DFT results

## tetragonal CdBiO2I (I4mm, #107)
HSE06 results
calculated E_g (direct): 2.83 eV
expt.: CdBiO2I (alloy, I4/mmm): band gap = 2.52 eV (nanostructure, optical absorption edge)

## CsInSBr2 (Pnma)
r²SCAN+rVV10 results
calculated E_g (direct): 2.90 eV

## orthorhombic rubidium gold phosphide (RbAuP) (Cmce, #64)
r²SCAN+rVV10 results
calculated E_g (direct): 1.39 eV

## orthorhombic potassium sodium gallium phosphide (K2NaGaP2) (Ibam, #72)
HSE06 results
calculated E_g (direct): 2.25 eV

## tetragonal Sr2Se2S (I41md, #109)
HSE06 results
calculated E_g (direct): 1.22 eV

## rhombohedral CsClO3 (R3m, #160)
HSE06 results
calculated E_g (direct): 6.98 eV

## LiSc(CN2)2 (P2/m)
HSE06 results
calculated E_g (direct): 3.18 eV

## rhombohedral ZrLi2TeO6 (R3, #146)
HSE06 results
calculated E_g (direct): 5.21 eV
calculated energy gap including spin-orbit interaction: 4.87 eV
expt.: band gap = 4.08 eV

## orthorhombic barium titanium sulfide (BaTiS3) (Cmc21, #36)
HSE06 results
calculated E_g (direct): 0.71 eV
expt.: BaTiS3 (hexagonal room-temperature phase, P63cm): band gap = 0.3 eV (300 K, scanning tunnelling spectroscopy)

## trigonal potassium nickel cobalt oxide (KNi2CoO6) (P-31m, #162)
r²SCAN+U results
calculated E_g (direct): 2.00 eV

## K2HgSnSe4 (I-42m)
HSE06 results
calculated E_g (direct): 2.47 eV

## tetragonal lead zirconium titanium oxide (Pb2ZrTiO6) (P4mm, #99)
HSE06 results
calculated E_g (direct): 3.76 eV
crystal density: 7.84 g cm⁻³
energy relative to competing phases: 46 meV/atom

## TaIrGe (F-43m)
HSE06 results
calculated E_g (direct): 2.48 eV

## orthorhombic potassium platinum phosphide (K2PtP2) (Cmcm, #63)
HSE06 results
calculated E_g (direct): 2.34 eV

## osarsite (OsAsS) (P21/c, #14)
HSE06 results
calculated E_g (direct): 2.16 eV

## GaSn2Br5 (P21/c)
HSE06 results
calculated E_g (direct): 3.05 eV

## tetragonal titanium nickel indium antimonide (Ti2Ni2InSb) (P-4m2, #115)
HSE06 results
calculated E_g (direct): 0.55 eV

## tetragonal PbBrCl (P4/nmm, #129)
HSE06 results
calculated E_g (direct): 4.40 eV

## KAlO2 (Ima2)
HSE06 results
calculated E_g (direct): 5.63 eV

## hexagonal Mo3WTe6Se2 (P-6m2, #187)
HSE06 results
calculated E_g (direct): 0.76 eV

## triclinic yttrium palladium bromide (Y6PdBr10) (P-1, #2)
HSE06 results
calculated E_g (direct): 0.86 eV

## cubic perovskite AgMgF3 (Pm-3m)
HSE06 results
calculated E_g (direct): 4.90 eV
crystal density: 5.11 g cm⁻³
energy relative to competing phases: 12 meV/atom

## hexagonal YHTe (P-6m2, #187)
HSE06 results
calculated E_g (direct): 2.23 eV
crystal density: 6.22 g cm⁻³
energy relative to competing phases: -91 meV/atom

## NH3F (R-3m)
HSE06 results
calculated E_g (direct): 8.65 eV